- BaCaRh2H6 (P4mm): r2SCAN heat of formation -0.60 eV per atom
- TiCu4Sn (F-43m): r2SCAN+rVV10 maximum local magnetic moment 1.32 μB, net magnetization 0.26 T, magnitude of the spin polarisation of the Fermi-level density of states 86 %, ferromagnetic stabilization energy relative to the lowest competing magnetic order 50 meV per magnetic atom
- GaAlAs2 (P-4m2): r2SCAN+rVV10 atomic volume 22.6 Å^3/atom
- NaAl2Si2 (P-3m1): PBEsol with the coupling to phonons electronic heat capacity coefficient γ_el 6.39 mJ/(mol K²)
- LiCu2 (I4/mmm): r2SCAN heat of formation 0.02 eV per atom
- Tl4ZnCl6 (R-3c): r2SCAN+rVV10 heat of formation -1.26 eV per atom
- Cs2PdSn6 (P-62m): LDA net spin moment 0.00 μ_B/atom
- cubic perovskite RbCaBr3: r2SCAN+rVV10 (remark: without LO-TO splitting) highest optical phonon frequency at Γ 227 cm-1
- PbBeO2 (C2221): r2SCAN total (electronic + ionic) dielectric constant 15.1
- naphthalene (C10H8): HSE06 calculated minimum vertical gap between the valence and conduction bands 3.98 eV [lab value: band gap = 5.0 eV (lower end of the quoted range of measured gaps)]
- KTl2BiCl6 (R-3): r2SCAN+rVV10 mass per unit volume 4.42 g/cm3, decomposition energy (negative if stable) 47 meV/atom, cohesive energy E_c 3.05 eV per atom
- PtPbBi (F-43m): r2SCAN+rVV10 total solar absorptance of a smooth, flat surface 32 %, volume-normalized absorption cross-section of a small spherical particle in water, averaged over λ = 400–700 nm 19.7 μm² per μm³
- LuAlF6 (Pn-3): HSE06 calculated minimum vertical gap between the valence and conduction bands 9.68 eV
- KPt3Pb4 (R-3m): r2SCAN heat of formation -0.28 eV per atom
- LaPd (Cmcm): r2SCAN+rVV10 heat of formation -0.82 eV per atom [lab value: formation enthalpy = -150 kJ/mol, or -0.79 eV/atom (298 K, high temperature calorimetry)]
- NaAlMo2O8 (C2/c): r2SCAN, of the electrons alone, at long wavelengths refractive index n 1.772, linear birefringence 0.031